Simulation summary

Hf3S2Se2Te2 (C2), nanosheet, 1 layer by r2SCAN+D3(BJ) => E_vac − E_CBM 4.89 eV
Cu2InMg (P6_3/mmc), Au_Cu defect, 1 in 12 by MACE-MPA-0 (machine-learned potential) => substitution energy -0.63 eV
S3V2 (11-20) (R-3c), 11.2 Å film by HSE => magnetization M 0.80 μB/atom
AlLaZn (100) (Pnma), 11.5 Å film by r2SCAN+SOC => workfunction 4.11 eV
Np2OS (P4/mmm) by r²SCAN => volume 18.9 Å3/atom
Pd9Sn2Bi (P4/mmm), Cd substituting for Sn, 12.5% Cd by HSE => near-Fermi-level density of states (DOS, window half-width ≈ 0.4 eV) 0.189 states/eV per atom
AlAuTa2 (Immm), Li_Au defect, 1 in 9 by r2SCAN+D3(BJ)-ATM => substitution energy 1.72 eV
Br6MnV2 (C2/m) by optB86b-vdW (remark: not the ground state) => magnetization M 1.22 μB/atom
MgCuAs (P3m1), (11-20) surface, 6.2 Å film by r2SCAN+D3(BJ)-ATM => valence band maximum below the vacuum level 4.48 eV
Bi2CsLi5 (P3m1) by DFT-LDA => elastic modulus C11 50.29 GPa, elastic modulus C12 11.68 GPa, elastic modulus C13 3.40 GPa, elastic modulus C33 36.31 GPa, elastic modulus C44 -0.06 GPa, maximum zone-centre vibrational frequency of the computational cell 452.7 cm-1
Ag3Au10Ga9In2La6 (P2), far pair by GGA-PBEsol => near-Fermi-level density of states (DOS, window half-width ≈ 0.4 eV) 0.536 states/eV per atom, pair interaction energy (negative = attractive) 0.147 eV
AgGeRhS4 (Imma), neutral S_Ge defect, 28-atom cell, from the pure elements by PET-OMat-S+D3(BJ) (machine-learned potential) => E_f 2.33 eV
C2Nb3P2Ti (P3m1) by r²SCAN => formation energy per atom -1.01 eV per atom
CaPd2Sc2 (100) (P4/mbm), 11.7 Å film by optPBE-vdW (remark: doubtful) => near-Fermi-level density of states (DOS, window half-width ≈ 0.2 eV) 0.952 states/eV per atom
CdMg2S2Se (Cm) by PET-OMAD-S (machine-learned potential) => volume 24.4 Å3/atom
CuIr4 (101) (I4/m), 12.8 Å film by HSE => near-Fermi-level density of states (DOS, window half-width ≈ 0.2 eV) 0.571 states/eV per atom
CdSe4Zn3 (Pmm2), neutral V_Se defect (next to 1 Cd and 3 Zn), 32-atom cell by DD-RSH-CAM => calculated largest gap near EF 2.544 eV, calculated electronic gap between occupied and empty levels 2.544 eV [measured: CdSe4Zn3 (alloy, F-43m): band gap 2.46 eV (film, 15 K, photoluminescence)]
LiMnSb (P4/nmm), neutral Sb_Mn defect, 24-atom cell, from the pure elements by HSE (remark: doubtful: it includes the strain energy of another functional's geometry) => E_f 2.65 eV
Zn3Zr (P6_3/mmc), neutral V_Zr defect, 24-atom cell, Zn-rich by r2SCAN+SOC => E_f 0.97 eV
AlGa3Ge2Rh4 (Cm) by r²SCAN => density 8.522 g/cc, mean nearest-neighbour distance 2.507 Å, cell length a 12.66 Å, b 4.133 Å, cell parameter along the c axis 7.160 Å, angle between the a and c axes of the conventional cell 124.4 °
α-quartz GeO2 (P3121), Bi substituting for Ge, 1 in 9 by r²SCAN => M_tot per cell 1 μB, maximum atom-resolved spin moment 0.262 μB
Ga2SSe, nanosheet by r2SCAN+D3(BJ)-ATM => valence band maximum below the vacuum level 6.22 eV
C5V2Zr3 (R-3m), Hf_Zr defect (site 2 of 2), 1 in 12 by MACE-MPA-0 (machine-learned potential) => substitution energy -0.39 eV
MnB3 (C2/m) by WC => near-Fermi-level density of states (DOS, window half-width ≈ 0.4 eV) 0.357 states/eV per atom, electron spin polarization in an energy window around EF -2.61 %, maximum atom-resolved spin moment 0.927 μB